[r2SCAN meta-GGA] NbRu₂CN₂ [No. 38]: density of states within about 0.2 eV of the Fermi level = 0.534 states/eV per atom, Drude plasma energy (mean over directions) = 3.036 eV, resistivity times mean free path, ρλ (mean over directions) = 15.72 10⁻¹⁶ Ω m²
[HSE06 hybrid DFT] TiTa₃C₂ [No. 156]: formation energy = -0.77 eV per atom
[r2SCAN meta-GGA] Sr3Sc4O9 [R3]: mean electron effective mass = 0.79 electron masses
[r2SCAN meta-GGA] CsRbLi₄Br₆ [No. 12]: volume = 28.5 Å³ per atom
[optB86b-vdW] ZrTi₄VN₆ [No. 146] (remark: doubtful: it includes the strain energy of another functional's geometry): formation energy = -1.73 eV per atom
[DFT (PBEsol)] Hf₄ON [No. 65] (remark: without LO-TO splitting): highest zone-center phonon frequency = 565 cm⁻¹
[GW (G0W0 from r2SCAN)] Ga₂AlN₃ [No. 119], at 10 GPa: theoretical band gap = 4.43 eV [experiment: Ga2AlN3 (alloy, P63mc): band gap = 4.09 eV (film, photoluminescence peak)]
[r2SCAN+D3(BJ)] CuBC₄N₄ [No. 215], -1.2% biaxial strain in the (111) plane: lowest optical phonon at the zone centre (negative if imaginary) = 68.80 cm⁻¹, mean electronic relative permittivity = 3.156, long-wavelength refractive index (mean over directions) = 1.776, birefringence (extraordinary less ordinary index) = 0.021
[OFR2] Ti₂V [No. 63]: density of states within about 0.2 eV of the Fermi level = 1.308 states/eV per atom
[HSE06 hybrid DFT] In [No. 166] (remark: without LO-TO splitting): highest zone-center phonon frequency = 185 cm⁻¹
[DFT (PBEsol)] SrAu₂GaSn [No. 119]: volume = 23.0 Å³ per atom
[HSE06 hybrid DFT] SrAgPdSi₂ [No. 119]: theoretical band gap = 0.00 eV
[r2SCAN meta-GGA] Pb₂HfO₄ [No. 135], on the lattice of Sn2HfO4: mean distance to the nearest neighbour = 2.114 Å, mean distance from the Pb site to its 3 nearest neighbours = 2.231 Å
[AM05] MgCd3SeTe3 [Cm]: volume = 32.8 Å³ per atom
[r2SCAN meta-GGA] Ag₂HgSiSe₄ [No. 121], +4.5% shear strain between [110] and [001]: theoretical band gap = 0.27 eV
[r2SCAN meta-GGA] Ca₃Ta₂O₈ [No. 12] (remark: without LO-TO splitting): highest zone-center phonon frequency = 906 cm⁻¹
[r2SCAN meta-GGA] PdNi₄AlP [No. 123]: resistivity at 300 K = 11.9 μΩ cm
[WC] AgAuIn₄ [No. 123]: volume = 24.1 Å³ per atom
[HSE06+D3(BJ)] SbAs₃O₂S₄ [No. 8]: theoretical band gap = 1.86 eV
[HSE06 hybrid DFT] Ge₂BiGaSe₅ [No. 8]: formation energy = -0.30 eV per atom
[HSE06 hybrid DFT] La₂RhSe [No. 166]: theoretical band gap = 0.00 eV
[r2SCAN+D3(BJ)] Nb₂Se [No. 129]: density = 7.821 g/cm³, mean distance to the nearest neighbour = 2.710 Å, lattice constant a = 3.382 Å, lattice constant c = 9.833 Å, mean distance from the Nb site to its first shell of neighbours = 3.017 Å
[vdW-DF3-opt1] TlSiS3 [P-31m], +1% biaxial strain in the (0001) plane: lowest optical phonon at the zone centre (negative if imaginary) = 24.95 cm⁻¹
[WC] K6PbGeSe6 [Cm]: energy of mixing from K3GeSe3 and K3PbSe3 in the C2/m structure = -2.432 meV/atom